{"formula": "triclinic SnAu2F8", "sg": "P-1, triclinic", "xc": "r2SCAN+D3(BJ)", "a [Å]": 5.061, "lattice parameter b [Å]": 5.688, "lattice parameter c [Å]": 6.017, "theoretical density [g/cm³]": 6.972, "mean distance to the closest neighbouring atom [Å]": 1.950}
{"formula": "monoclinic CsNa2TaSe3S", "sg": "Cm, monoclinic", "xc": "r2SCAN", "volume [Å^3/atom]": 32}
{"formula": "RhAg6", "sg": "I4/mmm", "xc": "HSE06", "mean density of states in a window of roughly ±0.2 eV centred on EF [states/eV per atom]": 0.308, "spin polarisation in the vicinity of the Fermi level [%]": -23.74, "max. atomic spin moment ms [Bohr magnetons]": 0.851}
{"formula": "tetragonal ZrNbSi2Sb2", "sg": "P4mm, tetragonal", "case": "fixed ZrNbSi2As2 cell", "xc": "PET-OMAD-S (machine-learned potential)", "G_VRH [GPa]": 119.9, "Young's modulus E in the Hill approximation [GPa]": 302.0, "C11 [GPa]": 308.6, "C12 [GPa]": 169.5, "C13 [GPa]": 144.2, "C33 [GPa]": 350.8}
{"formula": "NiTi", "sg": "P-3", "case": "+1% uniaxial strain along [0001]", "xc": "HSE06", "remark": "doubtful: the cell may not be fully relaxed", "volume [Å^3/atom]": 13, "measured": "unstrained NiTi (P-3): volume = 13.66 Å³/atom (diffraction)"}
{"formula": "trigonal Zr6N", "sg": "P-31m, trigonal", "case": "[11-20] axis strained uniaxially by -1%", "xc": "r2SCAN", "mean transverse strain ε_trans [%]": 0.276}
{"formula": "tetragonal Pt5CuP", "sg": "P4/mmm, tetragonal", "case": "[100] axis strained uniaxially by +2.4%", "xc": "r2SCAN", "volume [Å^3/atom]": 15}
{"formula": "tetragonal BaSr3Zr4O12", "sg": "P-42m, tetragonal", "case": "+0.5% equibiaxial strain in (001)", "xc": "PBE0", "calculated VBM–CBM gap [eV]": 5.8}
{"formula": "D019 V3Sn", "sg": "P63/mmc, hexagonal", "xc": "SG4", "calculated VBM–CBM gap [eV]": 0.0, "measured": "V3Sn (A15, Pm-3n): band gap = 0 eV (a metal, no gap)"}
{"formula": "tetragonal In2GaTe2S", "sg": "P4mm, tetragonal", "case": "under 4 GPa pressure", "xc": "r2SCAN+D3(BJ)", "a [Å]": 3.595, "lattice parameter c [Å]": 11.98, "theoretical density [g/cm³]": 6.291, "mean distance to the closest neighbouring atom [Å]": 2.794, "min. Te–1NN distance [Å]": 2.771, "maximum first-shell Te–neighbour separation r_max [Å]": 3.049}
{"formula": "Gd2S3-type Y2O3", "sg": "Pnma", "case": "at 10 GPa", "xc": "HSE06", "volume [Å^3/atom]": 12, "measured": "Y2O3 (Ia-3) at ambient pressure: volume = 15.07 Å³/atom (298 K, diffraction)"}
{"formula": "tetragonal V2PdAu", "sg": "P4/mmm, tetragonal", "case": "fixed V2PdCu cell", "xc": "PBEsol", "C13 [GPa]": 242.8, "C33 [GPa]": 475.6, "C44 [GPa]": 177.3, "Hill-averaged Poisson ratio": 0.323}